Computed values

## Cu4MgZnGe2O8 (P2/m)
DFT-PBEsol results
bulk modulus: 153 GPa

## Li4Y2Zr3N7 (P-3m1)
DFT-r2SCAN results
bulk modulus: 161 GPa

## HgIn2S4 (I-4)
r2SCAN+rVV10 results
bulk modulus: 35 GPa

## MgPd3O7 (P-1)
DFT-r2SCAN results
bulk modulus: 178 GPa

## Li6Os8Rh7 (P-3m1)
DFT-r2SCAN results
bulk modulus: 172 GPa

## CoAl5(BO3)6 (P21/c)
DFT-r2SCAN results
bulk modulus: 229 GPa

## LaTiSbO6 (P312)
DFT-r2SCAN results
bulk modulus: 145 GPa

## ZnTiO3 (Ima2)
DFT-r2SCAN results
bulk modulus: 157 GPa

## Rb4BeP2 (R-3m)
r2SCAN+rVV10 results
bulk modulus: 18 GPa

## SbSeS5 (P1)
r2SCAN+rVV10 results
bulk modulus: 9 GPa

## FeCo3Ni4 (I4/mmm)
DFT-r2SCAN results
bulk modulus: 216 GPa

## CrB4 (Immm)
DFT-r2SCAN results
bulk modulus: 287 GPa
experimental value: CrB4 (Pnnm): bulk modulus 230 GPa (powder, high-pressure X-ray diffraction)